YScNb$_{2}$O$_{8}$ in P2, No. 3; GW (G₀W₀@PBE); theoretical VBM–CBM gap 5.0 eV
FeNi$_{2}$ in P2/m, No. 10; r2SCAN; theoretical VBM–CBM gap 0.0 eV
NaBeAs in P6$_{3}$/mmc, No. 194; HSEsol; theoretical VBM–CBM gap 2.0 eV
(010) SrCaH$_{4}$ surface in Pmc2$_{1}$, No. 26, t$_{film}$ = 13.9 Å; BLYP+D3(BJ); theoretical VBM–CBM gap 3.2 eV
MoB4 in Immm; r2SCAN; theoretical VBM–CBM gap 0.0 eV
NiAg$_{3}$ in Pm-3m, No. 221; WC; theoretical VBM–CBM gap 0.0 eV
TaNbC2 in P-6m2, (11-20) surface, 5.6 Å film; PBE; theoretical VBM–CBM gap 0.0 eV
ScBiAl2O6 in R3; GW (G₀W₀@PBE); theoretical VBM–CBM gap 4.4 eV
Li$_{2}$Sn$_{5}$ in P4/mbm, No. 127; r2SCAN; theoretical VBM–CBM gap 0.0 eV
(110) zinc-blende BeS surface in F-43m, No. 216, t$_{film}$ = 10.3 Å; PBE; theoretical VBM–CBM gap 2.9 eV [experiment: bulk BeS (F-43m): band gap 5.5 eV]
(11-20) hcp Al surface in P6$_{3}$/mmc, No. 194, t$_{film}$ = 5.7 Å; LDA; theoretical VBM–CBM gap 0.0 eV [experiment: bulk Al (phase not stated): band gap 0 eV (a metal, no gap)]
In$_{2}$Ga$_{4}$Se$_{3}$S$_{3}$ in Cm, No. 8; HSE06@PBE; theoretical VBM–CBM gap 1.7 eV
(11-20) R8 Ge surface, 11.1 Å thick hydrogen-passivated film; PBE; theoretical VBM–CBM gap 0.3 eV
(11-20) Ga$_{2}$AlSb$_{3}$ surface in P3m1, No. 156, t$_{film}$ = 8.8 Å; PBEsol; theoretical VBM–CBM gap 0.8 eV
lonsdaleite (C) in P63/mmc, (10-10) surface, 17.4 Å film, hydrogen-capped; PBE0@PBE; theoretical VBM–CBM gap 3.2 eV [experiment: bulk C (diamond, Fd-3m): band gap 5.33 eV (298 K)]
GeC in P6$_{3}$/mmc, No. 194, nanosheet, layer count 3; HSE06; theoretical VBM–CBM gap 1.4 eV
scheelite-type AgTcO$_{4}$ in I4$_{1}$/a, No. 88; HSEsol; theoretical VBM–CBM gap 3.1 eV
(001) rock-salt CaS surface, t$_{film}$ = 5.6 Å; GLLB-SC; theoretical VBM–CBM gap 5.2 eV [experiment: bulk CaS (Fm-3m): band gap 4.43 eV]
3R-MoS2 in R3m, sheet, 1 layer; HSE06@PBE (remark: doubtful: the step to a band edge, which was taken from another method's bands, may not hold here); theoretical VBM–CBM gap 2.4 eV
K$_{2}$NiO$_{2}$ in I4/mmm, No. 139; HSE06; theoretical VBM–CBM gap 3.7 eV
(11-20) InGa$_{2}$As$_{3}$ surface in P3m1, No. 156, t$_{film}$ = 8.4 Å; PBE; theoretical VBM–CBM gap 1.0 eV
Sn2GeSe6 in P-31m, sheet, 1 layer; PBE; theoretical VBM–CBM gap 0.5 eV
Al2O3, (0001) film, about 9 Å thick, with V for the outermost Al; optB88-vdW; theoretical VBM–CBM gap 0.0 eV
(001) monoclinic GaAlO$_{3}$ surface, t$_{film}$ = 22.2 Å; HSE06@PBE; theoretical VBM–CBM gap 3.8 eV [experiment: GaAlO3 (alloy, R-3c): band gap 6.45 eV (film, XPS energy-loss onset)]